Computed values

When ZnGa₄As₄S in Imm2 is calculated with HSE06, the calculated band gap is 1.55 eV.
We ran r²SCAN on ErNi₆Si₄ in P-6m2 (remark: 4f levels left out) and found that its calculated band gap is 0.00 eV.
We ran r²SCAN on Ni5BeGeSi in Amm2 and found that its calculated band gap is 0.00 eV.
When trimagnesium diphosphide in Pn-3m is calculated with DD-RSH-CAM, the calculated band gap is 1.98 eV. When Mg3P2 (Ia-3) is measured, the band gap is 1.6 eV (approximate value).
We ran HSE06 on ZnTa2O6 in Pbcn and found that its calculated band gap is 4.75 eV. In the lab, ZnTa2O6 (Pbcn) shows a band gap of 4.36 eV.
We ran r²SCAN on Li₅Ag₂CuMg₄Ge₄Te₁₆ in P-4 and found that its calculated band gap is 1.06 eV.
When KSbS₂ in C2/c is calculated with DD-RSH-CAM with spin-orbit coupling, the calculated band gap is 2.00 eV.
We ran HSE06 on Ag₂ZnGeTe₄ in Pc and found that its calculated band gap is 1.03 eV.
We ran HSE06 on LuCuO₂ in R-3m and found that its calculated band gap is 3.91 eV.
When CaBeO₂ in I-42d is calculated with DD-RSH-CAM, the calculated band gap is 8.28 eV.
When AgCu₂Sc₃Se₆ in P31m is calculated with HSE06, the calculated band gap is 1.74 eV.
We ran HSE06 on In₂SeS₂ in I4₁md and found that its calculated band gap is 2.70 eV.
When Cs₄SnTe₄ in P-43n is calculated with HSE06, the calculated band gap is 2.53 eV.
When Ca6FeN5 in R3c is calculated with HSE06, the calculated band gap is 0.00 eV.
When AgGa₅S₈ in P-42m is calculated with r²SCAN, the calculated band gap is 1.66 eV.
We ran HSE06 on AgBi(CO₃)₂ in R3m and found that its calculated band gap is 3.67 eV.
When Be2GeO4 in R-3 is calculated with HSE06, the calculated band gap is 6.25 eV.
We ran HSE06 on TiTaIrPtGe₂ in Pmm2 and found that its calculated band gap is 1.33 eV.
We ran HSE06 on Th₂Ta₂ON₄S₂ in I4/mmm and found that its calculated band gap is 1.63 eV.
We ran HSE06 on KHg₂NbMo₂Te₂Se₄ in Cm and found that its calculated band gap is 1.01 eV.
We ran HSE06 on Ta₉Os₈AuSn₃Sb₆ in P31m and found that its calculated band gap is 1.24 eV.
When HgGaAlSiAs4 in I-4 is calculated with r²SCAN, the calculated band gap is 0.57 eV.
We ran HSE06 on K2ThS3 in C2/m and found that its calculated band gap is 3.96 eV.
When Cu2AgSnP7 in P21 is calculated with HSE06, the calculated band gap is 1.18 eV.
When ordered ZrSe₂.₅S₀.₅ in Pm is calculated with DD-r2SCANH with spin-orbit coupling, the calculated band gap is 1.22 eV.
We ran r²SCAN on KTaO₂F in P3₁21 and found that its calculated band gap is 0.00 eV.
When MgGa₂SiP₄ in I-42m is calculated with HSE06, the calculated band gap is 2.18 eV.
When ScHf₂TaO₈ in Immm is calculated with PBE0, the calculated band gap is 5.83 eV.
When WOCl2 in C2/m is calculated with HSE06+D3, the calculated band gap is 0.00 eV.
When CsSc(SeO₃)₂ in Pnma is calculated with HSE06, the calculated band gap is 5.83 eV. Measurements on it find an optical gap of 5.2 eV (298 K, UV-vis diffuse reflectance).
We ran HSE06 on Zn₃InAsSe₃ in Pmm2 and found that its calculated band gap is 1.44 eV.
When YScB₂N₄ in R-3m is calculated with an optimally tuned hybrid with spin-orbit coupling, the calculated band gap is 4.16 eV.